Task: estimate the rigid-ion Morse (force field) result for the (11$\bar{2}$0) face of magnesium metasilicate (MgSiO$_{3}$) in R3c (t$_{film}$ = 9.8 Å).
Answer: E$_{surf}$ 1.68 J/m2

Task: estimate the PBEsol result for the (110) face of D03 triiron silicide (t$_{film}$ = 5.9 Å).
Answer: electronic density of states near the Fermi level (within about 0.2 eV) 0.985 states/eV per atom, spin polarization around the Fermi energy -40.04 % and largest single-site spin moment (m$_{max}$) 2.600 μ_B

Q: What does PBEsol give for V$_{Si}$[0] (site 5 of 5) in NbW$_{2}$GeSi$_{5}$ in Cm (pure-element reservoirs, 27-atom supercell)?
A: The formation energy is 3.23 eV.

Q: What does RPBE give for the (11-20) surface of TiMoN2 in P-6m2 (3.5 Å film)?
A: The E$_{surf}$ is 1.27 J/m2.

Task: estimate the PET-OMAD-S (machine-learned potential) result for Ga$_{Sb}$[0] in CuAu-ordered Ga$_{2}$SbAs in P$\bar{4}$m2 (pure-element reservoirs, 32-atom supercell).
Answer: formation energy 1.17 eV

Q: What does PBE give for the (100) face of Pb$_{2}$SnSe$_{3}$ in Immm (t$_{film}$ = 4.3 Å)?
A: The valence band maximum below the vacuum level is 4.68 eV.

Task: estimate the rev-vdW-DF2 result for TaNbTiVO$_{8}$ in Cm (remark: doubtful: it includes the strain energy of another functional's geometry).
Answer: formation energy referenced to the Cm phases of Nb$_{2}$TiVO$_{8}$ and Ta$_{2}$TiVO$_{8}$ 0.473 meV/atom

Task: estimate the MACE-MPA-0 (machine-learned potential) result for TiSnS$_{4}$ in P2/m (remark: doubtful: it includes the strain energy of another functional's geometry).
Answer: ΔE$_{f}$ -0.77 eV atom⁻¹

Q: What does PBE+D3 give for MgZn$_{3}$O$_{4}$ in Amm2?
A: The calculated E$_{g}$ (direct) is 1.219 eV.
When Mg0.25Zn0.75O (alloy, wurtzite, P63mc) is measured, the band gap is 3.8 eV (film, 300 K, optical absorption).

Q: What does PBE+D3(BJ) give for the (110) face of chalcopyrite-type zinc germanium phosphide (t$_{film}$ = 5.8 Å) (remark: doubtful: it includes the strain energy of another functional's geometry)?
A: The E$_{surf}$ is 1.02 J/m2.

Task: estimate the GLLB-SC result for ZnSnPAs in Cc.
Answer: electron band mass 0.04 m0

Task: estimate the RPBE result for Cd substituting for Al (site 3 of 4) in ScGaAl2N4 in Pmm2 (25% Cd) (remark: doubtful).
Answer: total spin magnetic moment of the cell 0.186 μ_B and largest single-site spin moment (m$_{max}$) 0.067 μ_B

Q: What does PBEsol give for V$_{Cd}$[0] (site 1 of 2) in BaSrCd$_{4}$P$_{4}$ in C2/m (supercell of 30 atoms) (remark: doubtful)?
A: The total spin magnetic moment of the cell is 0.108 μ_B and the largest single-site spin moment (m$_{max}$) is 0.025 μ_B.

Task: estimate the PBEsol result for P$_{Ge}$ (site 1 of 3) in Ge$_{3}$Si in P$\bar{6}$m2 (1 of 24 replaced).
Answer: energy of substitution 0.22 eV

Task: estimate the WC result for N$_{O}$ (next to 1 W) in WMoO$_{6}$ in P4mm (1 of 24 replaced).
Answer: total spin magnetic moment of the cell 1 μ_B and largest single-site spin moment (m$_{max}$) 0.501 μ_B

Task: estimate the PET-OMat-S+D3(BJ) (machine-learned potential) result for a two-dimensional crystal of CaPb$_{3}$I$_{8}$ in P$\bar{3}$m1 (layer count 1).
Answer: ΔE$_{f}$ -1.13 eV atom⁻¹